Simulation summary

Formula	Symmetry	System	Theory	Bulk modulus B$_{0}$ [GPa]	experiment
CuCrNb$_{4}$B$_{4}$	No. 83	-	DFT (r2SCAN)	259	-
C$_{6}$H$_{10}$Cl$_{4}$N$_{4}$Pd	No. 2	-	rVV10	15	-
NbIrSi	F-43m	on the lattice of NbIrGe	DFT (PBEsol)	189	-
NaIn3As2S2	P-4m2	-	DFT (PBEsol)	44	-
Hg$_{6}$S$_{2}$Se$_{3}$Te	No. 6	-	Stillinger-Weber (force field)	54	-
InPtTi	No. 189	-	MACE-MPA-0 (machine-learned potential)	142	-
ZnNi$_{2}$RuSc$_{4}$	No. 166	-	DFT (PBEsol)	115	-
AlB2-type NbB$_{2}$	-	-	PET-OMat-S (machine-learned potential)	263	-
Ta$_{3}$Hf	No. 225	-	hybrid DFT (HSE06)	171	-
Zn$_{3}$Mg$_{2}$Se$_{2}$O$_{3}$	No. 1	-	MACE-MPA-0 (machine-learned potential)	78	-
MoTe$_{2}$	No. 12	-	DFT (LDA)	44	MoTe2 (P63/mmc): bulk modulus = 39.4 GPa (by x-ray diffraction under pressure, on a powder)
InRhFeHf	No. 216	-	DFT (r2SCAN)	188	-
TiNiCoTa	No. 216	-	PET-OMat-S (machine-learned potential)	176	-
SiSe$_{2}$	No. 164	-	DFT (LDA)	43	-
ULi$_{2}$S$_{3}$	No. 12	-	DFT (PBEsol)	44	-
In$_{5}$La$_{4}$Se$_{13}$	No. 55	-	DFT (PBEsol)	61	-
PbY$_{2}$	No. 129	-	DFT (r2SCAN)	57	-
Ga$_{6}$AuAg$_{2}$Ni$_{3}$Pd$_{3}$	No. 146	-	PET-OMat-S (machine-learned potential)	112	-
Ca2HfO4	I4/mmm	at 15 GPa	hybrid DFT (HSE06)	204	-
ordered Cd$_{0.8}$Hg$_{0.2}$S$_{0.2}$Te$_{0.8}$	No. 8	-	PET-OMAD-S (machine-learned potential)	43	-
Al$_{4}$Ni$_{2}$Fe	No. 139	-	MACE-MPA-0 (machine-learned potential)	140	-
BiCoTi	No. 216	-	DFT (PBEsol)	138	-
CeK$_{2}$F$_{6}$	No. 189	-	DFT (r2SCAN)	51	-
TaGe$_{2}$	No. 62	lattice parameters set to MoGe$_{2}$ values	DFT (r2SCAN)	210	-
La$_{4}$AsP$_{2}$Se	No. 10	-	MACE-MPA-0 (machine-learned potential)	70	-
Ga$_{5}$NP$_{4}$	No. 44	-	PET-OMat-S (machine-learned potential)	83	-
IrFe$_{3}$Si$_{4}$	No. 146	-	DFT (PBEsol)	235	-
ScCdSbS	No. 160	lattice parameters set to CdInSbS values	MACE-MPA-0 (machine-learned potential)	31	-
Ta5TiGa2C2	Amm2	-	DFT (r2SCAN)	222	-
ordered Ga$_{0.5}$Sc$_{0.5}$N	No. 164	-	rev-vdW-DF2	168	-
In$_{4}$Pt	No. 229	-	HSEsol	75	-
MgAu8	I4/mmm	-	EAM (force field)	141	-